compound  symmetry  system  theory  remark  result  expt.
orthorhombic Rb4Ge(P2Se6)2  Pca21, #29  -  HSE06  -  calculated energy gap 2.51 eV  Rb4Ge(P2Se6)2 (orthorhombic): band gap 2.0 eV
c-BP  -  based on the r2SCAN crystal structure  HSE06  -  calculated energy gap 1.97 eV  band gap 2.0 eV (298 K)
cubic ThS  Fm-3m, #225  -  SCAN  -  unit cell dimension a 5.707 Å  a = 5.68 Å (rock-salt)
BaSnS2  P21/c  on the r2SCAN+rVV10 structure  r2SCAN+rVV10 with independent particles and HSE06's gap, where absorption reaches 1 per μm  by direct transitions alone, 0.22 eV above the indirect gap  calculated optical gap E_opt 2.60 eV  band gap 2.4 eV (monoclinic)
fcc Cs  -  -  r2SCAN+rVV10  -  unit cell dimension a 7.795 Å  -
orthorhombic Ag2VI3O11  Pbca, #61  -  PBE0  -  volume 14.9 Å³ per atom  -
orthorhombic ZrGeTe4  Cmc21, #36  -  rev-vdW-DF2  -  unit cell dimension a 4.000 Å; b-axis lattice constant 16.063 Å; unit cell dimension c 11.058 Å  a = 3.986, b = 15.95, c = 11.021 Å (orthorhombic layered, single crystal XRD, on the paper's own axes)
hexagonal CaZnOS  P63mc, #186  -  r²SCAN  -  volume 17.2 Å³ per atom  -
rhombohedral PtTe  R-3m, #166  -  PBE  -  unit cell dimension a 4.016 Å; unit cell dimension c 20.561 Å  a = 3.958, c = 19.819 Å (295 K, powder X-ray diffraction)
α-MnSO4  -  -  LDA  -  volume 11.4 Å³ per atom  volume 12.09 Å³/atom (diffraction)
tetragonal CsAg5Te3  P42/mnm, #136  -  vdW-DF3-opt2  -  formation energy from the elements -0.27 eV atom⁻¹  -
orthorhombic Sr2SnSe5  P21212, #18  -  AM05  -  formation energy from the elements -1.18 eV atom⁻¹  -
NdIr2  Fd-3m  -  PBE+D3  -  volume 18.4 Å³ per atom  volume 18.33 Å³/atom (diffraction)
orthorhombic SbSeI  Pnma, #62  -  SCAN  -  volume 33.3 Å³ per atom  volume 31.15 Å³/atom (diffraction)
cubic ScN  -  -  r²SCAN  -  formation energy from the elements -2.16 eV atom⁻¹  formation enthalpy -285 kJ/mol (298 K)
CrB-type ScSi  -  -  PBEsol  -  formation energy from the elements -0.91 eV atom⁻¹  -